r2SCAN+rVV10 predicts that Ba3Nb2O8 [R-3] has an enthalpy of formation of -3.21 eV atom⁻¹. r2SCAN+U predicts that Y2MnFeO6 [P21/c] has an enthalpy of formation of -2.94 eV atom⁻¹. r2SCAN+rVV10 gives TlLaO2 [R-3m] an enthalpy of formation of -2.57 eV atom⁻¹. DFT (r2SCAN) predicts that BaSi2 [P6/mmm] has an enthalpy of formation of -0.39 eV atom⁻¹. As measured, BaSi2 (Pnma) has a formation enthalpy of -140 kJ/mol (powder, Knudsen effusion vapour pressures). DFT (r2SCAN) gives TlAuO2 [Cmcm] an enthalpy of formation of -0.40 eV atom⁻¹. DFT (r2SCAN) gives ScCuGe [F-43m] an enthalpy of formation of -0.63 eV atom⁻¹. DFT (PBE) gives hexagonal K2CO3 an enthalpy of formation of -1.77 eV atom⁻¹. In experiments on K2CO3 (P21/c), the formation enthalpy is -1151 kJ/mol (298 K). r2SCAN+rVV10 gives Ta2TcSe6 [Cm] an enthalpy of formation of -0.87 eV atom⁻¹. DFT (r2SCAN) predicts that Ca5SiAs2 [Cmcm] has an enthalpy of formation of -1.05 eV atom⁻¹. r2SCAN+rVV10 predicts that KAu2BiP2 [C2/c] has an enthalpy of formation of -0.20 eV atom⁻¹. r2SCAN+rVV10 gives CsNaCoI4 [Pnma] an enthalpy of formation of -1.03 eV atom⁻¹. DFT (r2SCAN) gives Cs2KScF6 [Fm-3m] an enthalpy of formation of -3.61 eV atom⁻¹.